Simulation summary

MoP (P-6m2) was studied in DFT (r2SCAN), where its volume equals 14.4 Å³ per atom. Experiment gives MoP (P-6m2) a volume of 14.35 Å³/atom (diffraction). NaNb2Te4 (P3m1, no. 156) was studied in r2SCAN+rVV10, where its volume equals 27.2 Å³ per atom. Within DFT (r2SCAN), Cu3SbSe4 (I-42m, no. 121) is found to have a volume of 22.6 Å³ per atom. Measurements on it find a volume of 22.59 Å³/atom (diffraction). Within r2SCAN+rVV10, MgSbF5 (P-1, no. 2) is found to have a volume of 13.8 Å³ per atom. Mg2Ni2Sn (P4/mbm, no. 127) was studied in DFT (r2SCAN), where its volume equals 16.5 Å³ per atom. Within DFT (r2SCAN), Ca2NCl (R-3m, no. 166) is found to have a volume of 18.9 Å³ per atom. Within DFT (r2SCAN), Nb2In4C5 (R-3m, no. 166) is found to have a volume of 14.6 Å³ per atom. Within rev-vdW-DF2, PNF2 (Cmc21) is found to have a volume of 14.0 Å³ per atom. Experimentally, PNF2 (Cmc21) has a volume of 14.20 Å³/atom (diffraction). Mg4CoCu3 (Pmm2, no. 25) was studied in DFT (r2SCAN), where its volume equals 15.7 Å³ per atom. Within DFT (r2SCAN), LiNpRh2 (Fm-3m) is found to have a volume of 16.4 Å³ per atom. defect chalcopyrite CdIn2Te4 (I-4, no. 82) was studied in DFT (r2SCAN), where its volume equals 36.4 Å³ per atom. Experimentally, it has a volume of 34.10 Å³/atom (diffraction). NaMgAu (Pnma, no. 62) was studied in DFT (r2SCAN), where its volume equals 22.3 Å³ per atom. HfTiN2 (P6_3/mmc, no. 194) was studied in DFT (r2SCAN), where its volume equals 10.5 Å³ per atom. Li6Mg3Ga (P2_1/m, no. 11) was studied in DFT (r2SCAN), where its volume equals 18.7 Å³ per atom. Within DFT-PBEsol, Pb2O3 (P2_1/c, no. 14) is found to have a volume of 15.4 Å³ per atom. In the lab, Pb2O3 (P21/c) shows a volume of 15.28 Å³/atom (diffraction). RbLiCdSe2 (I-4m2) was studied in DFT (r2SCAN), where its volume equals 27.1 Å³ per atom. CuAlSiSe4 (I-4, no. 82) was studied in DFT (r2SCAN), where its volume equals 23.3 Å³ per atom. Within DFT (r2SCAN), ScWC2 (I41/amd) is found to have a volume of 11.0 Å³ per atom. Bi6MoO12 (R-3) was studied in r2SCAN+rVV10, where its volume equals 15.1 Å³ per atom. Sr3Al2O6 (Cm, no. 8) was studied in DFT (r2SCAN), where its volume equals 16.9 Å³ per atom. Within DFT (r2SCAN), Ca2V3O8 (C2/m, no. 12) is found to have a volume of 12.0 Å³ per atom. Ba2Zn5Ge3 (Ibam, no. 72) was studied in DFT (r2SCAN), where its volume equals 21.5 Å³ per atom. Sr7W4O19 (C2/m, no. 12) was studied in r2SCAN+rVV10, where its volume equals 13.1 Å³ per atom. Within DFT (r2SCAN), NbMo3 (Immm) is found to have a volume of 16.2 Å³ per atom.